Formula; Symmetry; System; Method; Remark; Result; lab value
Al2CTe; R3m; -; DFT (PBEsol); -; "shear modulus (Hill average) 33.31 GPa; Young's modulus (Hill average) 85.41 GPa; elastic constant C11 134.3 GPa; elastic constant C12 39.25 GPa; elastic constant C13 30.85 GPa; elastic constant C33 119.2 GPa"; -
GeLi8O6; R-3; in the Li8SnO6 lattice; PBE0@PBE; -; calculated smallest direct gap 6.002 eV; -
L10 PdZn; P4/mmm; +1.6% uniaxial strain along [001], other dimensions held; DFT (PBE); -; lowest optical phonon at the zone centre (negative if imaginary) 149.6 cm⁻¹; -
Li2MgO4Zr; I-4m2; -; r2SCAN meta-GGA; -; "lowest optical phonon at the zone centre (negative if imaginary) -80.57 cm⁻¹; mean electronic relative permittivity 3.716; long-wavelength refractive index (mean over directions) 1.928; birefringence (extraordinary less ordinary index) 0.032"; -
Ta3VO10; Pm; at 2 GPa; DFT (PBEsol); -; hole mass (harmonic mean over directions) 1.853 m_e; -
InBiSb4Se6Te3; -; sheet, +4.8% biaxial strain in its plane; RPBE; doubtful; electron affinity 4.85 eV; -
Sr2ZrTiO6; P4mm; -; DFT (PBEsol); -; "density 5.234 g/cm³; mean distance to the nearest neighbour 2.092 Å; lattice constant a 3.992 Å; lattice constant c 8.168 Å; shortest distance from Ti to another atom 1.801 Å"; -
O6SnSr2Zr; Pmm2; pressure: 8 GPa; rigid-ion Morse (force field); doubtful; volume 13.4 Å³ per atom; -
ordered AlSe0.5S0.5; P-6m2; -2.4% (0001) biaxial strain; DFT-LDA; -; calculated band gap 1.31 eV; -
zincblende zinc sulfide; -; -0.5% (001) biaxial strain; CHGNet 0.3.0 (machine-learned potential); -; volume 20.1 Å³ per atom; unstrained ZnS (F-43m): volume 19.84 Å³/atom (diffraction)
TiO2; P3221; -2.4% biaxial strain in the (11-20) plane; DFT (PBEsol); -; strain normal to the (11-20) plane -0.969 %; -
Bi2Br2HfZr; -; 2D sheet; DFT (PBEsol); -; work function 4.31 eV; -
Ru2GeSi; P21; +0.8% uniaxial strain along [010]; MACE-MPA-0 (machine-learned potential); -; volume 14.0 Å³ per atom; -
CH; P-3m1; -; rev-vdW-DF2; -; volume 6.4 Å³ per atom; -
HfSTe; -; sheet, +1% biaxial strain in its plane; DFT (PBE); doubtful: the gap is so narrow that the bands may be crossed or inverted; calculated band gap 0.06 eV; -
CoHfO8Ta2; P2; -; PBE+U; -; "lattice constant a 4.792 Å; lattice constant b 5.781 Å; lattice constant c 5.148 Å; β of the conventional cell 90.80 °"; -
Pb2S2TeZn; I4mm; pressure: 1.5 GPa; PET-OMAD-S (machine-learned potential); -; volume 26.5 Å³ per atom; -
Cd2SSe; R3m; -; DFT-LDA; -; calculated band gap 0.51 eV; -
NbO10Sb2Ta; Pm; -2.4% (001) biaxial strain; DFT (PBEsol); -; "energy relative to the unstrained cell 10.79 meV/atom; mean in-plane stress, positive in tension -4.633 GPa"; -
Hf2Zr2C3N; R3m; +3% uniaxial strain along [0001]; AM05; -; density of states within about 0.2 eV of the Fermi level 0.174 states/eV per atom; -
As2Br3P5; Cm; -; r2SCAN+rVV10; -; calculated band gap 0.00 eV; -
B1 gallium nitride; -; -; r2SCAN meta-GGA; -; calculated smallest direct gap 3.336 eV; GaN (hexagonal, P63mc): band gap 3.5 eV (0 K)
stannite Cu2GeHgS4; -; -1% (001) biaxial strain; r2SCAN meta-GGA; -; strain normal to the (001) plane 1.317 %; -
BaCaO6Sn2; Amm2; -; DFT (PBEsol); -; "lowest optical phonon at the zone centre (negative if imaginary) -89.51 cm⁻¹; mean electronic relative permittivity 4.553; long-wavelength refractive index (mean over directions) 2.134"; -
Sr2TiSnO6; I4/m; -3% biaxial strain in the (100) plane; DFT (PBEsol); -; volume 12.1 Å³ per atom; -
AgOSeY; R3m; -; MACE-MPA-0 (machine-learned potential); doubtful: it relaxed to a cell whose proportions differ from the given one's by over 8%; volume 19.7 Å³ per atom; -
MnNiO5Sr2; Ima2; -; PBE+U; -; formation energy -2.25 eV per atom; -
InAlO3; R32; -; r2SCAN meta-GGA; -; formation energy -2.48 eV per atom; -
Ni2RuSi8V; P4/mmm; -; BLYP; -; "density of states within about 0.4 eV of the Fermi level 0.440 states/eV per atom; spin polarisation near the Fermi level 19.91 %; largest spin moment on one atom 1.219 μB"; -
BrF4P; P4/nmm; -; PET-MAD-S 1.6 (machine-learned potential); -; "shear modulus (Hill average) 7.14 GPa; Young's modulus (Hill average) 18.22 GPa; elastic constant C11 23.62 GPa; elastic constant C12 19.16 GPa; elastic constant C13 0.99 GPa; elastic constant C33 33.10 GPa"; -
N4NbTi2V; R3m; -1.5% (10-10) biaxial strain; DFT (PBEsol); -; "lattice constant a 2.994 Å; lattice constant c 28.89 Å; density 6.656 g/cm³; mean distance to the nearest neighbour 2.070 Å; shortest distance from N to its first shell of neighbours 2.033 Å; longest distance from N to its first shell of neighbours 2.175 Å"; -
In2GaAlS6; R3; at 1 GPa; DFT (PBE); -; change in volume -1.298 %; -